Formula; Symmetry; Case; observed; Method; Result
(010)-oriented orthorhombic BaO6Cl2 surface; Fdd2; slab thickness = 10.0 Å; -; DFT-r2SCAN; computed smallest direct gap 5.751 eV
B20 FeSi; -; -; smallest direct gap = 0.08 eV (single crystal, 4.2 K, infrared reflectivity and THz spectroscopy); DFT-HSE06; computed smallest direct gap 1.529 eV
LaSeO3F; P21/m; (001) surface, 6.7 Å film; -; DFT-r2SCAN; computed smallest direct gap 4.904 eV
(11-20)-oriented trigonal BeZn2SeTe2 surface; P3m1; slab thickness = 10.2 Å; -; DFT-HSE06; computed smallest direct gap 2.729 eV
(001)-oriented rock-salt AgF surface; Fm-3m; slab thickness = 4.9 Å; bulk AgF (Fm-3m): smallest direct gap = 4.63 eV (single crystal, direct transition at zone centre); DFT-PBEsol; computed smallest direct gap 1.224 eV
(11-20)-oriented hexagonal SrHOCl surface; P63mc; slab thickness = 4.1 Å; -; DFT-HSE06; computed smallest direct gap 5.707 eV
orthorhombic MoSeTe; Imm2; -; -; DFT-HSE06; computed smallest direct gap 1.459 eV
(010)-oriented monoclinic cadmium zinc telluride Cd3Zn2Te5 surface; Cm; slab thickness = 4.5 Å; Zn0.40Cd0.60Te (alloy, F-43m): band gap = 1.84 eV (film, 4.5 K, exciton photoluminescence plus binding energy); DFT-HSE06; computed smallest direct gap 2.894 eV
InGa4AlSb6; Cm; (010) surface, 19.6 Å film; -; MS0; computed smallest direct gap 0.821 eV
orthorhombic calcium zirconium oxide Ca2ZrO4; Pbam; -; -; HSEsol; "computed smallest direct gap 5.430 eV; hole mass (harmonic mean over directions) 1.685 m_e"
(110)-oriented tetragonal lithium gallium oxide LiGaO2 surface; I-42d; slab thickness = 7.9 Å; bulk LiGaO2 (Pna21): band gap = 5.6 eV (powder, optical band gap); HISS; computed smallest direct gap 5.275 eV
HCdOF; -; thin (010)-oriented layer, ~11 Å thick, indexed on the ordered crystal's axes, outermost F replaced by Cl; -; DFT-HSE06; computed smallest direct gap 3.458 eV